Computed values

Compound & Space group & System & measured & Functional & Volume [Å³/atom] \\
\hline
Mg$_{2}$HgCdSe$_{4}$ & Pmn2$_{1}$ & - & - & r²SCAN+rVV10 & 27.3 \\
MnAl3 & P-3m1 & - & - & r2SCAN meta-GGA & 14.8 \\
Ba$_{6}$VO$_{8}$ & Fm-3m & - & - & r2SCAN meta-GGA & 20.1 \\
SrNd$_{63}$ & Fm-3m & - & - & r2SCAN meta-GGA & 35.7 \\
TaZn$_{2}$ & P6$_{3}$/mmc & - & - & r2SCAN meta-GGA & 14.5 \\
TiSn(BO$_{3}$)$_{2}$ & R3 & - & - & r2SCAN meta-GGA & 11.7 \\
BaGd2NiO5 & Immm & - & volume = 14.07 Å³/atom (diffraction) & HSE06 hybrid DFT & 14.0 \\
B2 ScRh & - & - & volume = 16.45 Å³/atom (diffraction) & r2SCAN meta-GGA & 16.6 \\
Na$_{7}$Al$_{2}$Sb$_{5}$ & P2$_{1}$/m & - & - & r²SCAN+rVV10 & 26.6 \\
Ti$_{8}$W$_{2}$Ir & C2/m & - & - & DFT (PBEsol) & 15.7 \\
Hg2Ge2As3P & C2 & - & - & r²SCAN+rVV10 & 24.3 \\
Ba$_{2}$MgN$_{2}$ & I4/mmm & - & - & r2SCAN meta-GGA & 23.8 \\
NeEr9Ni18Al27 & P6/mmm & no spin & - & r2SCAN meta-GGA & 15.3 \\
Tl$_{4}$As$_{2}$S$_{5}$ & Cm & - & - & r²SCAN+rVV10 & 26.9 \\
Ca$_{2}$AgMn$_{2}$V$_{3}$O$_{12}$ & I4$_{1}$/acd & - & - & r²SCAN+U & 12.4 \\
Ag$_{2}$CdZn$_{3}$Ga$_{2}$S$_{8}$ & P1 & - & - & HSE06 hybrid DFT & 21.5 \\
Li$_{3}$Cu$_{8}$ & P-1 & - & - & r2SCAN meta-GGA & 11.8 \\
BaCu$_{3}$Sb$_{2}$ & P-1 & nonmagnetic calculation & - & r2SCAN meta-GGA & 22.5 \\
Lu$_{2}$TiO$_{5}$ & Cmcm & - & - & HSE06 hybrid DFT & 13.9 \\
La$_{3}$MgN & Pm-3m & - & - & r²SCAN+rVV10 & 27.5 \\
Ta$_{5}$Al$_{3}$C & P6$_{3}$/mcm & - & - & DFT-LDA & 14.9 \\
Dy$_{2}$AsS & Pmmn & - & - & r²SCAN+rVV10 & 22.4 \\
Ba$_{4}$Lu$_{6}$O$_{13}$ & Iba2 & - & - & r2SCAN meta-GGA & 16.6 \\
LaZn$_{2}$Al$_{2}$ & I4/mmm & - & volume = 20.29 Å³/atom (diffraction) & r2SCAN meta-GGA & 19.8 \\
ZrAuGa$_{2}$ & P4/mmm & - & - & DFT (PBEsol) & 17.1 \\
Mg$_{5}$CdS$_{6}$ & C2/m & - & - & r2SCAN meta-GGA & 18.1 \\
Cd$_{5}$Te$_{4}$Se & I-4 & - & - & r²SCAN+rVV10 & 33.3 \\
ZrPd2 & I4/mmm & - & - & r2SCAN meta-GGA & 17.2 \\
HgSnS$_{3}$ & C222$_{1}$ & - & - & r2SCAN meta-GGA & 27.3 \\
Ba$_{2}$RhZn & P6$_{3}$/mmc & - & - & vdW-DF-cx & 34.4 \\
Sr$_{16}$MnCr$_{7}$Sb$_{8}$O$_{48}$ & I4/m & - & - & HSE06 hybrid DFT & 12.2 \\
Tl$_{2}$O$_{3}$ & P2$_{1}$/m & - & Tl2O3 (Ia-3): volume = 14.65 Å³/atom (diffraction) & r2SCAN meta-GGA & 13.8 \\